## Hg5SSe2Te2 (Imm2, #44)
Stillinger-Weber (force field) results
bulk modulus: 49 GPa

## MoNbCN (Pmm2, #25)
PET-MAD-S 1.6 (machine-learned potential) results
bulk modulus: 266 GPa

## Ti-Ta-Al compound TiTaAl2 (Cmmm, #65)
MACE-MPA-0 (machine-learned potential) results
bulk modulus: 157 GPa

## cristobalite-like boron phosphate
DFT-r2SCAN results
bulk modulus: 64 GPa
lab value: bulk modulus 56 GPa (powder, high-pressure X-ray diffraction)

## calcium zinc oxide (CaZn3O4) (C2/m, #12)
SevenNet-l3i5 (machine-learned potential) results
bulk modulus: 89 GPa

## CsCl-type cobalt monosilicide
CHGNet 0.3.0 (machine-learned potential) results
remark: doubtful: the cell is unstable against strain in DFT
bulk modulus: 382 GPa
lab value: CoSi (P213): bulk modulus 207 GPa

## vacancy-ordered double perovskite cesium tin(IV) iodide
DFT (LDA) results
bulk modulus: 20 GPa

## Bi5Sb3Te12 (Pm)
PET-OMAD-S (machine-learned potential) results
bulk modulus: 23 GPa

## K-Mn-Bi compound KMnBi (P4/nmm, #129)
PET-OMat-S (machine-learned potential) results
bulk modulus: 19 GPa

## Sb (Im-3m)
SevenNet-0 (machine-learned potential) results
bulk modulus: 50 GPa
lab value: Sb (R-3m): bulk modulus 38.3 GPa (measurement temperature between 1 and 300 K)

## zirconium platinum silicide (ZrPtSi) (F-43m, #216), cell parameters taken from TiPtSi
PET-OMat-S+D3(BJ) (machine-learned potential) results
bulk modulus: 262 GPa

## ZnHgSeTe (Pmm2, #25)
PET-MAD-S 1.6 (machine-learned potential) results
bulk modulus: 48 GPa